Calculated properties

Formula  Space group  System  Theory  Remark  Result  observed
WRuO<sub>4</sub>(100)  No. 65  6.8 Å thick film  PBEsol  -  surface energy per unit area 1.3 J/m^2  -
TiNiSi<sub>2</sub>(100)  No. 31  5.7 Å thick film  PBE  -  electron work function 4.4 eV  -
ordered Sc<sub>0.6</sub>In<sub>0.4</sub>N  No. 166  -  PBEsol  -  computed largest spacing between adjacent energy levels near the Fermi level 0.596 eV; computed HOMO-LUMO gap 0.596 eV  -
WMo2  -  (010) film, about 9 Å thick ({110} on the underlying cubic axes)  PBEsol  -  average DOS within approximately ±0.2 eV of the Fermi level 0.920 states/eV per atom  -
wurtzite CdTe(10-10)  -  4.0 Å thick film  PW91  -  electron affinity 3.5 eV  CdTe (F-43m): electron affinity 4.28 eV
ordered Hf<sub>0.5</sub>Ti<sub>0.5</sub>Si<sub>2</sub>(010)  No. 38  5.4 Å thick film  PW91  -  average DOS within approximately ±0.2 eV of the Fermi level 0.785 states/eV per atom  -
BiIr2NbS8  Pmn21  sheet, 1 layer  r2SCAN+D3(BJ)-ATM  -  computed VBM–CBM gap 0.4 eV  -
LaO(110)  No. 225  9.0 Å thick film  PBEsol  -  average DOS within approximately ±0.2 eV of the Fermi level 0.670 states/eV per atom  -
Sc2AlInN4  Cm  -  PBE  -  ε(0) 48  -
PtPd<sub>2</sub>Ni<sub>3</sub>Si<sub>3</sub>(010)  No. 38  5.3 Å thick film  PBE  -  computed VBM–CBM gap 0.0 eV  -
B3 MgO  -  -  PBEsol  -  volume 12 A^3/atom  MgO (Fm-3m): volume 9.35 Å³/atom (300 K, diffraction)
TaMoS<sub>2</sub>Se<sub>2</sub>  No. 156  Cl<sub>S</sub> (next to 3 Mo), biaxial ε<sub>∥</sub> = -1.5% on (0001), doping level 1/8  rev-vdW-DF2  doubtful: it includes the strain energy of another functional's geometry  energy of substitution 0.6 eV  -
TiGeO4  Cmmm  -  PET-OMat-S (machine-learned potential)  -  volume 10 A^3/atom  -
Sb2SeTe2  R3m  -  HSEsol  -  computed VBM–CBM gap 0.3 eV  Sb2SeTe2 (R-3m): band gap 0.34 eV (296 K, optical transmission)
PdNiIn<sub>3</sub>(11-20)  No. 156  6.7 Å thick film  revPBE  -  electron work function 4.0 eV  -
MnIrSi(010)  No. 62  5.8 Å thick film  PBE  -  net magnetic moment μ 1.3 μ_B/atom  -